First-principles data

WSSe in P-3m1, sheet, 3 layers
functional: PBE0@PBE
calculated band-gap energy: 2.01 eV
experiment: WSSe (P3m1): optical gap = 1.84 eV (film, 1 layer, photoluminescence band centre)

Co₄GeSi₃ in R3, no. 146, neutral Co vacancy (next to 6 Co, 1 Ge and 6 Si), 32-atom cell, from the pure elements
functional: PBEsol
E_f: 1.53 eV

bcc Fe in Im-3m, no. 229, (1 1 1) surface plane, 8.9 Å film
functional: PBEsol
work function: 4.09 eV
experiment: work function = 4.81 eV ((111) face)

PtNiSi₂ in Pmn2₁, no. 31, (1 0 0) surface plane, 7.0 Å film
functional: MACE-MPA-0 (machine-learned potential)
surface formation energy: 1.59 J m⁻²

PtRh₂Co₃ in P1, no. 1
functional: PBEsol
net magnetic moment μ: 1.14 μB/atom

SiSn in R3m, no. 160
functional: AM05
density of states within about 0.4 eV of the Fermi energy: 0.132 states/eV per atom

CsCl-type MgPd in Pm-3m, no. 221, (1 1 0) surface plane, 6.8 Å film
functional: EAM (force field)
surface formation energy: 0.86 J m⁻²

LiIn in Pm-3m, no. 221, neutral Li on the In site, 32-atom cell
functional: PBEsol
mean outward NN displacement Δr around the defect: -0.001 Å
maximum host-atom displacement: 0.038 Å